compound, space group, expt., method, remark, static dielectric constant
orthorhombic CsSb, "P2_12_12_1, no. 19", -, r²SCAN and r²SCAN+rVV10, -, 10
tetragonal CdMgSi2As4, "I-4, no. 82", -, r²SCAN, -, 12
Li3AuO3, P42/mnm, -, r²SCAN, -, 12
tetragonal SrGeN2, "I-42d, no. 122", -, r²SCAN, -, 14
tetragonal ReLiO2F4, "P-42_1m, no. 113", -, r²SCAN and r²SCAN+rVV10, has imaginary modes, 6
lacunar spinel GeV4S8, -, "static permittivity = 13.2 (lacunar spinel, far-infrared spectroscopy)", r²SCAN+U and PBEsol+U, -, 14
triclinic V2O2F3, "P-1, no. 2", -, r²SCAN+U and HSE06, -, 13
orthorhombic AgTlTe, "Pnma, no. 62", -, r²SCAN and r²SCAN+rVV10, -, 38
trigonal NbBiBaO6, "P-31c, no. 163", -, r²SCAN, -, 18
CrW2Se2S4, R3m, -, PBEsol+U, -, 27
M-type TaLuO4, "C2/c, no. 15", "TaLuO4 (M'-type fergusonite, P2/a, P2/c): static permittivity = 16.2 (ceramic, 300 K, infrared reflectivity fit)", r²SCAN, -, 19
MgTa2S4, Imm2, -, r²SCAN, -, 14
Sr2CdUO6, P21/c, -, r²SCAN, -, 15
monoclinic PbP7, "P2_1/c, no. 14", -, r²SCAN, -, 21
monoclinic CuAsF5, "C2/c, no. 15", -, r²SCAN+rVV10 and HSE06, -, 9
BiF5, C2/c, -, r²SCAN and r²SCAN+rVV10, -, 7
BiNiB3O7, Aem2, -, r²SCAN+U and HSE06, -, 12
BiSc2SbO8, Cmmm, -, r²SCAN, -, 15
TiIrZnAl, F-43m, -, r²SCAN, -, 52
layered double perovskite CdCs4Sb2Cl12, -, -, r²SCAN and r²SCAN+rVV10, -, 8
orthorhombic FeMg2Na2H8, "Pbam, no. 55", -, r²SCAN, -, 10
PbSe2, Pa-3, -, r²SCAN and r²SCAN+rVV10, -, 24
hexagonal RbCaCO3F, "P-62m, no. 189", -, r²SCAN, -, 7
orthorhombic GeSe2, "Fdd2, no. 43", -, r²SCAN and r²SCAN+rVV10, -, 8